Relaxed structures from a DFT study of Nb on In's site in InSb (F-43m)

They can include metastable forms and reference structures, such as a clean host or a free molecule. Learned potentials proposed many of the starting structures, and made any amorphous part.

A periodic cell (In26NbSb27, charge +1, net moment 1 μB), relaxed in HSE06:
54
Lattice="9.7811 0 -9.7811 0 9.7811 -9.7811 9.7811 9.7811 0" pbc="T T T"
Sb 11.326 11.33 -18.04
Sb 14.657 14.658 -17.932
Sb 17.917 17.956 -17.948
In 13.036 9.799 -16.304
Sb 11.419 8.164 -14.665
Sb 8.159 11.409 -14.655
Sb 14.67 11.442 -14.673
Sb 11.42 14.666 -14.673
Sb 17.926 14.665 -14.667
Sb 14.672 17.926 -14.671
In 6.524 6.523 -13.033
In 9.785 9.774 -13.03
In 16.304 9.801 -13.04
In 13.034 13.041 -13.023
Sb 11.414 4.91 -11.412
Sb 8.151 8.151 -11.409
Sb 14.668 8.166 -11.417
Sb 4.91 11.418 -11.408
Sb 11.409 11.407 -11.407
Sb 8.16 14.672 -11.401
Sb 14.685 14.659 -11.409
Sb 11.439 17.963 -11.383
Sb 18.006 11.35 -11.319
In 9.781 6.528 -9.781
In 6.526 9.777 -9.779
In 13.035 9.776 -9.78
In 9.781 13.029 -9.78
Nb 9.768 19.458 -9.79
In 6.527 3.261 -9.747
In 3.29 6.51 -9.748
Sb 11.409 8.149 -8.152
Sb 8.153 11.406 -8.154
Sb 14.652 11.415 -8.153
Sb 11.403 14.668 -8.158
Sb 8.15 4.908 -8.148
Sb 4.897 8.165 -8.139
In 6.501 0.046 -6.503
In 3.254 3.279 -6.513
In 9.752 3.268 -6.517
In 0.029 6.518 -6.502
In 6.515 6.527 -6.507
In 13.041 6.524 -6.526
In 9.777 9.772 -6.529
In 6.532 13.042 -6.535
Sb 4.891 4.891 -4.89
Sb 8.146 8.163 -4.89
Sb 11.404 11.407 -4.907
In 3.285 0.047 -3.276
In 0.036 3.27 -3.263
In 6.53 3.281 -3.263
In 3.274 6.528 -3.267
In 9.765 6.522 -3.269
In 3.252 3.259 -0.028
In 6.495 6.51 -0.021

A periodic cell (In26NbSb27, charge -2, net moment 2 μB), relaxed in HSE06:
54
Lattice="9.7811 0 -9.7811 0 9.7811 -9.7811 9.7811 9.7811 0" pbc="T T T"
In 13.084 13.068 -19.541
Sb 18.2 17.953 -18.22
Sb 11.459 11.44 -17.895
Sb 14.681 14.733 -17.92
In 16.472 19.385 -16.487
In 9.819 13.072 -16.272
In 16.305 13.072 -16.315
In 13.117 16.381 -16.24
Sb 8.132 11.386 -14.756
Sb 11.406 8.146 -14.699
Sb 14.673 11.44 -14.687
Sb 11.447 14.728 -14.673
Sb 17.921 14.731 -14.695
Sb 14.693 18.12 -14.673
In 9.77 9.804 -13.08
In 16.283 9.806 -13.063
In 6.493 12.961 -13.082
In 19.531 13.071 -13.073
In 16.253 16.371 -13.107
In 13.037 6.535 -13.039
In 13.047 13.066 -13.046
In 9.797 16.294 -13.003
In 12.878 19.39 -12.903
Sb 8.111 14.617 -11.467
Sb 11.412 4.89 -11.412
Sb 8.149 8.161 -11.426
Sb 14.689 8.153 -11.41
Sb 4.822 11.384 -11.447
Sb 11.417 11.409 -11.426
Sb 17.931 11.399 -11.44
Sb 14.683 14.716 -11.436
Sb 11.159 17.945 -11.173
Nb 9.819 0.211 -9.778
In 9.795 6.546 -9.777
In 6.501 9.807 -9.804
In 13.07 9.809 -9.771
In 9.783 13.059 -9.795
In 16.3 13.054 -9.818
In 6.575 16.301 -9.786
In 13.004 16.303 -9.804
Sb 8.162 4.892 -8.157
Sb 4.887 8.143 -8.168
Sb 8.151 11.413 -8.157
Sb 11.43 8.17 -8.134
Sb 14.747 11.394 -8.138
Sb 11.46 14.618 -8.131
In 9.785 16.305 -6.596
In 6.537 6.535 -6.523
In 3.287 9.787 -6.512
In 9.795 9.812 -6.494
In 13.079 12.975 -6.499
Sb 4.893 4.892 -4.893
Sb 8.162 8.154 -4.873
Sb 11.434 11.404 -4.83

A periodic cell (In26NbSb27, charge -4), relaxed in HSE06:
54
Lattice="9.7811 0 -9.7811 0 9.7811 -9.7811 9.7811 9.7811 0" pbc="T T T"
In 13.073 13.061 -19.495
Sb 18.219 18.11 -18.296
Sb 14.695 14.735 -17.911
Sb 11.513 11.435 -17.806
In 16.459 19.375 -16.487
In 9.832 13.074 -16.256
In 16.288 13.062 -16.283
In 13.115 16.367 -16.229
Sb 11.363 8.072 -14.716
Sb 8.128 11.382 -14.74
Sb 14.652 11.407 -14.686
Sb 17.93 14.715 -14.675
Sb 14.685 18.127 -14.659
Sb 11.443 14.732 -14.643
In 9.777 9.776 -13.088
In 6.499 12.953 -13.05
In 16.223 16.33 -13.112
In 13.004 6.483 -13.039
In 19.435 12.965 -13.044
In 13.066 13.065 -13.041
In 9.813 16.327 -12.968
In 12.846 19.376 -12.898
Sb 11.379 4.824 -11.427
Sb 8.131 8.141 -11.431
Sb 14.68 8.097 -11.421
Sb 17.969 11.198 -11.401
Sb 4.806 11.375 -11.43
Sb 11.419 11.388 -11.426
Sb 8.116 14.626 -11.442
Sb 14.67 14.719 -11.393
Sb 11.019 18.11 -11.159
In 16.313 12.949 -9.926
In 12.857 16.346 -9.922
In 9.77 6.491 -9.787
In 6.469 9.773 -9.788
In 13.079 9.771 -9.778
In 9.779 13.038 -9.782
Nb 9.872 0.331 -9.697
In 6.617 16.339 -9.729
Sb 8.126 4.822 -8.186
Sb 4.829 8.075 -8.207
Sb 14.735 11.386 -8.15
Sb 11.413 8.135 -8.147
Sb 8.128 11.39 -8.147
Sb 11.429 14.642 -8.137
In 9.657 16.331 -6.682
In 6.505 6.482 -6.571
In 3.284 9.704 -6.49
In 9.778 9.775 -6.488
In 13.036 12.961 -6.541
Sb 4.875 4.846 -4.903
Sb 8.13 8.094 -4.899
Sb 11.415 11.394 -4.845
In 6.485 9.765 -3.3

A periodic cell (In26NbSb27, charge -3, net moment 1 μB), relaxed in HSE06:
54
Lattice="9.7811 0 -9.7811 0 9.7811 -9.7811 9.7811 9.7811 0" pbc="T T T"
In 13.084 13.048 -19.524
Sb 18.226 17.995 -18.256
Sb 14.683 14.727 -17.919
Sb 11.502 11.447 -17.826
In 16.472 19.36 -16.496
In 16.295 13.062 -16.303
In 9.831 13.074 -16.249
In 13.119 16.372 -16.239
Sb 8.126 11.381 -14.753
Sb 11.396 8.12 -14.697
Sb 14.668 11.421 -14.685
Sb 11.453 14.736 -14.654
Sb 17.925 14.714 -14.68
Sb 14.688 18.122 -14.663
In 9.78 9.807 -13.079
In 6.495 12.954 -13.069
In 19.513 13.027 -13.059
In 16.25 16.356 -13.107
In 13.037 6.52 -13.032
In 13.07 13.069 -13.05
In 9.809 16.317 -12.982
In 12.836 19.341 -12.876
Sb 4.808 11.368 -11.451
Sb 8.109 14.628 -11.459
Sb 11.409 4.865 -11.411
Sb 14.695 8.143 -11.412
Sb 8.149 8.162 -11.428
Sb 17.964 11.318 -11.43
Sb 11.425 11.417 -11.424
Sb 14.689 14.721 -11.415
Sb 11.044 18.022 -11.116
In 16.316 13.008 -9.864
In 12.933 16.333 -9.861
In 9.79 6.53 -9.777
In 6.489 9.8 -9.798
In 13.08 9.808 -9.773
In 9.782 13.066 -9.788
In 6.588 16.316 -9.763
Nb 9.837 0.3 -9.703
Sb 8.158 4.859 -8.167
Sb 4.867 8.113 -8.189
Sb 8.147 11.409 -8.155
Sb 11.431 8.167 -8.138
Sb 14.752 11.399 -8.137
Sb 11.45 14.639 -8.128
In 9.742 16.315 -6.614
In 6.533 6.516 -6.548
In 3.298 9.743 -6.501
In 9.793 9.805 -6.488
In 13.062 12.972 -6.513
Sb 4.893 4.878 -4.899
Sb 8.156 8.131 -4.884
Sb 11.441 11.394 -4.826
In 6.511 9.796 -3.291

A periodic cell (In26NbSb27, charge -1, net moment 3 μB), relaxed in HSE06:
54
Lattice="9.7811 0 -9.7811 0 9.7811 -9.7811 9.7811 9.7811 0" pbc="T T T"
In 13.03 13.019 -19.532
In 16.322 16.319 -19.535
Sb 18.006 17.988 -18.016
Sb 11.427 11.365 -17.904
Sb 14.666 14.674 -17.94
In 13.063 9.785 -16.277
In 9.806 13.025 -16.304
In 16.298 13.054 -16.3
In 13.048 16.299 -16.296
In 19.536 16.327 -16.324
In 16.338 19.534 -16.337
Sb 11.413 8.142 -14.674
Sb 8.146 11.409 -14.679
Sb 14.669 11.426 -14.673
Sb 11.407 14.674 -14.675
Sb 17.94 14.676 -14.67
Sb 14.671 17.953 -14.673
In 16.284 9.794 -13.061
In 13.039 6.519 -13.029
In 9.785 9.782 -13.047
In 6.521 13.035 -13.036
In 19.533 13.02 -13.028
In 13.045 13.054 -13.041
In 9.806 16.316 -13.027
In 16.295 16.301 -13.046
In 13.004 19.533 -13.01
Sb 11.411 4.869 -11.41
Sb 8.152 8.15 -11.409
Sb 14.681 8.146 -11.412
Sb 17.935 11.337 -11.416
Sb 4.877 11.406 -11.414
Sb 11.412 11.414 -11.409
Sb 8.145 14.681 -11.417
Sb 14.675 14.676 -11.398
Sb 11.323 17.987 -11.344
Nb 9.796 0.083 -9.769
In 9.782 6.507 -9.779
In 6.513 9.781 -9.777
In 13.052 9.781 -9.782
In 16.321 13.015 -9.812
In 9.781 13.057 -9.781
In 13.012 16.329 -9.808
Sb 8.15 4.87 -8.151
Sb 4.883 8.143 -8.15
Sb 11.409 8.152 -8.152
Sb 8.15 11.414 -8.151
Sb 14.683 11.412 -8.149
Sb 11.415 14.682 -8.146
In 3.262 3.26 -6.523
In 6.528 6.519 -6.526
In 9.779 9.783 -6.51
Sb 4.891 4.89 -4.889
Sb 8.148 8.146 -4.884
Sb 11.414 11.414 -4.883

A periodic cell (In26NbSb27, charge +2), relaxed in DD-RSH-CAM:
54
Lattice="9.7811 0 -9.7811 0 9.7811 -9.7811 9.7811 9.7811 0" pbc="T T T"
Sb 11.266 11.306 -18.092
Sb 17.954 17.982 -17.95
Sb 14.667 14.666 -17.921
In 13.046 9.788 -16.297
Sb 11.417 8.167 -14.664
Sb 14.671 11.459 -14.672
Sb 11.425 14.665 -14.681
Sb 17.925 14.668 -14.662
Sb 14.671 17.927 -14.671
Sb 8.166 11.403 -14.648
In 6.527 6.531 -13.032
In 9.787 9.77 -13.021
In 16.299 9.788 -13.043
In 13.023 13.042 -13.018
Sb 11.406 4.914 -11.408
Sb 8.15 8.151 -11.41
Sb 14.666 8.166 -11.415
Sb 4.918 11.405 -11.399
Sb 11.408 11.406 -11.409
Sb 8.166 14.66 -11.401
Sb 14.677 14.668 -11.417
Sb 11.403 17.984 -11.378
Sb 18.057 11.335 -11.273
In 9.779 6.539 -9.782
In 6.54 9.772 -9.774
In 13.02 9.768 -9.787
In 9.78 13.016 -9.78
Nb 9.767 19.449 -9.794
In 6.503 3.28 -9.725
In 3.285 6.507 -9.728
Sb 8.155 4.913 -8.155
Sb 11.409 8.147 -8.152
Sb 8.154 11.405 -8.151
Sb 14.641 11.4 -8.163
Sb 11.396 14.655 -8.161
Sb 4.9 8.168 -8.143
In 6.495 0.068 -6.494
In 3.26 3.275 -6.516
In 9.736 3.278 -6.51
In 0.043 6.51 -6.495
In 6.512 6.527 -6.503
In 13.038 6.532 -6.528
In 9.774 9.766 -6.538
In 6.545 13.043 -6.537
Sb 4.89 4.887 -4.891
Sb 8.149 8.164 -4.891
Sb 11.395 11.4 -4.916
In 3.288 0.069 -3.285
In 0.049 3.276 -3.27
In 6.523 3.279 -3.262
In 3.275 6.526 -3.271
In 9.753 6.511 -3.277
In 3.276 3.282 -0.051
In 6.503 6.509 -0.041

A periodic cell (In26NbSb27, net moment 2 μB), relaxed in DD-RSH-CAM:
54
Lattice="9.7811 0 -9.7811 0 9.7811 -9.7811 9.7811 9.7811 0" pbc="T T T"
Sb 11.34 11.361 -18.006
Sb 14.66 14.66 -17.932
Sb 17.933 17.939 -17.936
In 9.783 6.523 -16.286
In 13.033 9.821 -16.31
Sb 11.419 8.164 -14.674
Sb 8.155 11.415 -14.666
Sb 14.672 11.441 -14.67
Sb 11.414 14.66 -14.685
Sb 17.931 14.664 -14.66
Sb 14.671 17.935 -14.671
In 9.784 3.256 -13.027
In 6.521 6.524 -13.039
In 9.782 9.778 -13.039
In 16.31 9.816 -13.032
In 13.033 13.049 -13.03
Sb 11.416 4.901 -11.417
Sb 8.153 8.148 -11.41
Sb 14.674 8.162 -11.417
Sb 4.9 11.416 -11.406
Sb 11.408 11.409 -11.408
Sb 8.158 14.675 -11.408
Sb 14.681 14.664 -11.409
Sb 11.411 17.94 -11.404
Sb 17.994 11.37 -11.344
In 6.531 3.256 -9.773
In 13.027 3.253 -9.784
In 3.275 6.523 -9.772
In 9.781 6.518 -9.78
In 16.29 6.517 -9.783
In 6.525 9.779 -9.779
In 13.039 9.777 -9.78
In 9.783 13.041 -9.778
Nb 9.773 19.471 -9.788
Sb 11.408 8.147 -8.152
Sb 8.155 11.408 -8.151
Sb 14.661 11.414 -8.154
Sb 11.406 14.677 -8.153
Sb 8.145 4.901 -8.145
Sb 4.89 8.165 -8.141
In 6.517 0.019 -6.516
In 3.257 3.272 -6.52
In 9.781 3.253 -6.536
In 6.518 6.533 -6.511
In 13.044 6.523 -6.521
In 9.782 9.777 -6.518
In 6.531 13.048 -6.527
Sb 4.891 4.891 -4.89
Sb 8.146 8.161 -4.883
Sb 11.407 11.415 -4.895
In 3.266 0.02 -3.261
In 6.526 3.271 -3.257
In 3.267 6.532 -3.265
In 9.788 6.517 -3.272

A periodic cell (In26NbSb27, charge +1, net moment 1 μB), relaxed in DD-RSH-CAM:
54
Lattice="9.7811 0 -9.7811 0 9.7811 -9.7811 9.7811 9.7811 0" pbc="T T T"
Sb 11.318 11.323 -18.049
Sb 17.92 17.961 -17.952
Sb 14.657 14.657 -17.933
In 13.032 9.805 -16.307
Sb 11.421 8.165 -14.667
Sb 8.161 11.41 -14.656
Sb 14.67 11.443 -14.673
Sb 11.419 14.666 -14.674
Sb 17.927 14.665 -14.667
Sb 14.672 17.928 -14.671
In 6.523 6.523 -13.034
In 9.785 9.773 -13.03
In 16.307 9.806 -13.037
In 13.034 13.042 -13.022
Sb 11.414 4.909 -11.412
Sb 8.15 8.15 -11.409
Sb 14.671 8.167 -11.418
Sb 4.909 11.419 -11.406
Sb 11.409 11.406 -11.407
Sb 8.161 14.673 -11.401
Sb 14.685 14.659 -11.407
Sb 11.437 17.968 -11.379
Sb 18.014 11.344 -11.31
In 6.53 3.259 -9.75
In 9.781 6.528 -9.781
In 6.526 9.776 -9.778
In 13.035 9.775 -9.78
In 9.781 13.028 -9.78
Nb 9.767 19.45 -9.791
In 3.289 6.512 -9.749
Sb 11.41 8.148 -8.152
Sb 8.153 11.406 -8.154
Sb 14.652 11.415 -8.154
Sb 11.402 14.669 -8.159
Sb 8.151 4.907 -8.148
Sb 4.895 8.167 -8.137
In 6.502 0.045 -6.504
In 3.253 3.279 -6.514
In 9.757 3.265 -6.52
In 0.026 6.521 -6.504
In 6.515 6.527 -6.507
In 13.041 6.524 -6.526
In 9.776 9.771 -6.529
In 6.532 13.043 -6.535
Sb 4.891 4.89 -4.89
Sb 8.145 8.164 -4.888
Sb 11.402 11.407 -4.907
In 3.284 0.047 -3.275
In 0.033 3.267 -3.259
In 6.531 3.281 -3.262
In 3.274 6.529 -3.266
In 9.768 6.525 -3.266
In 3.248 3.257 -0.024
In 6.497 6.512 -0.019

A periodic cell (In26NbSb27, charge -2, net moment 2 μB), relaxed in DD-RSH-CAM:
54
Lattice="9.7811 0 -9.7811 0 9.7811 -9.7811 9.7811 9.7811 0" pbc="T T T"
In 13.084 13.068 -19.541
Sb 18.2 17.953 -18.22
Sb 11.459 11.44 -17.895
Sb 14.681 14.733 -17.92
In 16.472 19.385 -16.487
In 9.819 13.072 -16.272
In 16.305 13.072 -16.315
In 13.117 16.381 -16.24
Sb 8.132 11.386 -14.756
Sb 11.406 8.146 -14.699
Sb 14.673 11.44 -14.687
Sb 11.447 14.728 -14.673
Sb 17.921 14.731 -14.695
Sb 14.693 18.12 -14.673
In 9.77 9.804 -13.08
In 16.283 9.806 -13.063
In 6.493 12.961 -13.082
In 19.531 13.071 -13.073
In 16.253 16.371 -13.107
In 13.037 6.535 -13.039
In 13.047 13.066 -13.046
In 9.797 16.294 -13.003
In 12.878 19.39 -12.903
Sb 8.111 14.617 -11.467
Sb 11.412 4.89 -11.412
Sb 8.149 8.161 -11.426
Sb 14.689 8.153 -11.41
Sb 4.822 11.384 -11.447
Sb 11.417 11.409 -11.426
Sb 17.931 11.399 -11.44
Sb 14.683 14.716 -11.436
Sb 11.159 17.945 -11.173
Nb 9.819 0.211 -9.778
In 9.795 6.546 -9.777
In 6.501 9.807 -9.804
In 13.07 9.809 -9.771
In 9.783 13.059 -9.795
In 16.3 13.054 -9.818
In 6.575 16.301 -9.786
In 13.004 16.303 -9.804
Sb 8.162 4.892 -8.157
Sb 4.887 8.143 -8.168
Sb 8.151 11.413 -8.157
Sb 11.43 8.17 -8.134
Sb 14.747 11.394 -8.138
Sb 11.46 14.618 -8.131
In 9.785 16.305 -6.596
In 6.537 6.535 -6.523
In 3.287 9.787 -6.512
In 9.795 9.812 -6.494
In 13.079 12.975 -6.499
Sb 4.893 4.892 -4.893
Sb 8.162 8.154 -4.873
Sb 11.434 11.404 -4.83

A periodic cell (In26NbSb27, charge -4), relaxed in DD-RSH-CAM:
54
Lattice="9.7811 0 -9.7811 0 9.7811 -9.7811 9.7811 9.7811 0" pbc="T T T"
In 13.072 13.06 -19.495
Sb 18.228 18.114 -18.306
Sb 14.694 14.738 -17.912
Sb 11.517 11.435 -17.801
In 16.466 19.369 -16.494
In 9.831 13.074 -16.257
In 16.29 13.064 -16.284
In 13.118 16.372 -16.226
Sb 11.358 8.067 -14.718
Sb 8.125 11.379 -14.746
Sb 14.649 11.41 -14.688
Sb 17.933 14.718 -14.673
Sb 14.685 18.141 -14.659
Sb 11.444 14.734 -14.644
In 9.775 9.776 -13.089
In 6.497 12.949 -13.052
In 16.22 16.333 -13.114
In 13.002 6.484 -13.038
In 19.431 12.961 -13.042
In 13.065 13.067 -13.038
In 9.816 16.327 -12.965
In 12.839 19.37 -12.892
Sb 11.377 4.82 -11.429
Sb 8.131 8.14 -11.431
Sb 14.682 8.095 -11.419
Sb 17.972 11.188 -11.398
Sb 4.8 11.372 -11.433
Sb 11.419 11.388 -11.425
Sb 8.113 14.626 -11.444
Sb 14.671 14.723 -11.388
Sb 11.008 18.114 -11.151
In 16.316 12.944 -9.93
In 12.851 16.348 -9.928
In 9.77 6.489 -9.787
In 6.468 9.772 -9.79
In 13.081 9.771 -9.777
In 9.78 13.041 -9.781
Nb 9.88 0.347 -9.689
In 6.62 16.34 -9.726
Sb 8.123 4.818 -8.188
Sb 4.827 8.07 -8.213
Sb 11.413 8.134 -8.146
Sb 8.129 11.389 -8.148
Sb 14.741 11.385 -8.148
Sb 11.432 14.645 -8.134
In 9.652 16.333 -6.687
In 6.505 6.482 -6.573
In 3.285 9.698 -6.49
In 9.78 9.775 -6.485
In 13.038 12.959 -6.539
Sb 4.876 4.848 -4.902
Sb 8.131 8.092 -4.897
Sb 11.418 11.393 -4.839
In 6.483 9.766 -3.303

A periodic cell (In26NbSb27, charge -3, net moment 1 μB), relaxed in DD-RSH-CAM:
54
Lattice="9.7811 0 -9.7811 0 9.7811 -9.7811 9.7811 9.7811 0" pbc="T T T"
Sb 18.234 17.995 -18.267
Sb 14.681 14.729 -17.918
Sb 11.505 11.449 -17.821
In 16.479 19.352 -16.504
In 16.296 13.063 -16.305
In 9.83 13.074 -16.247
In 13.122 16.378 -16.236
Sb 8.122 11.377 -14.759
Sb 11.392 8.117 -14.697
Sb 14.667 11.423 -14.687
Sb 11.455 14.739 -14.654
Sb 17.925 14.716 -14.679
Sb 14.688 18.137 -14.663
In 9.779 9.808 -13.081
In 6.493 12.95 -13.071
In 19.512 13.025 -13.058
In 16.247 16.361 -13.11
In 13.036 6.52 -13.031
In 13.069 13.069 -13.048
In 9.81 16.316 -12.981
In 12.829 19.332 -12.869
Sb 4.801 11.364 -11.457
Sb 8.107 14.627 -11.462
Sb 11.409 4.863 -11.411
Sb 14.696 8.143 -11.409
Sb 8.149 8.162 -11.429
Sb 17.963 11.313 -11.43
Sb 11.424 11.417 -11.422
Sb 14.69 14.724 -11.415
Sb 11.034 18.02 -11.108
In 16.317 13.005 -9.866
In 12.93 16.333 -9.864
In 9.79 6.53 -9.777
In 6.488 9.802 -9.8
In 13.082 9.809 -9.771
In 9.782 13.07 -9.788
In 6.589 16.315 -9.761
Nb 9.841 0.316 -9.698
In 3.304 13.047 -9.744
Sb 8.158 4.856 -8.168
Sb 4.866 8.11 -8.194
Sb 8.149 11.409 -8.156
Sb 11.432 8.167 -8.137
Sb 14.758 11.397 -8.133
Sb 11.453 14.64 -8.125
In 9.738 16.315 -6.617
In 6.534 6.516 -6.55
In 3.299 9.739 -6.499
In 9.795 9.807 -6.486
In 13.065 12.969 -6.511
Sb 4.893 4.88 -4.898
Sb 8.158 8.13 -4.883
Sb 11.445 11.392 -4.82
In 6.509 9.794 -3.293

A periodic cell (In26NbSb27, charge -1, net moment 3 μB), relaxed in DD-RSH-CAM:
54
Lattice="9.7811 0 -9.7811 0 9.7811 -9.7811 9.7811 9.7811 0" pbc="T T T"
In 13.028 13.017 -19.531
In 16.323 16.319 -19.533
Sb 18.011 17.991 -18.022
Sb 11.425 11.361 -17.906
Sb 14.665 14.673 -17.942
In 13.062 9.785 -16.278
In 9.807 13.023 -16.306
In 16.298 13.055 -16.3
In 13.048 16.3 -16.296
In 19.534 16.328 -16.326
In 16.34 19.532 -16.34
Sb 11.412 8.141 -14.675
Sb 8.145 11.408 -14.68
Sb 14.669 11.427 -14.673
Sb 11.406 14.673 -14.676
Sb 17.941 14.676 -14.669
Sb 14.671 17.956 -14.673
In 16.285 9.795 -13.06
In 13.039 6.52 -13.029
In 9.785 9.782 -13.048
In 6.521 13.035 -13.036
In 19.532 13.018 -13.026
In 13.045 13.055 -13.04
In 9.807 16.317 -13.026
In 16.294 16.301 -13.047
In 13.001 19.531 -13.007
Sb 11.411 4.868 -11.41
Sb 8.152 8.15 -11.409
Sb 14.683 8.146 -11.411
Sb 17.939 11.331 -11.413
Sb 4.876 11.406 -11.414
Sb 11.411 11.414 -11.409
Sb 8.145 14.683 -11.418
Sb 14.675 14.677 -11.396
Sb 11.316 17.99 -11.34
Nb 9.798 0.087 -9.767
In 9.782 6.506 -9.779
In 6.512 9.781 -9.777
In 13.053 9.781 -9.782
In 16.324 13.012 -9.814
In 9.78 13.058 -9.781
In 13.01 16.331 -9.81
Sb 8.15 4.868 -8.151
Sb 4.882 8.142 -8.151
Sb 11.409 8.152 -8.152
Sb 8.15 11.414 -8.151
Sb 14.684 11.412 -8.148
Sb 11.415 14.684 -8.146
In 3.262 3.259 -6.523
In 6.528 6.52 -6.526
In 9.779 9.783 -6.509
Sb 4.892 4.891 -4.889
Sb 8.148 8.145 -4.882
Sb 11.415 11.414 -4.881
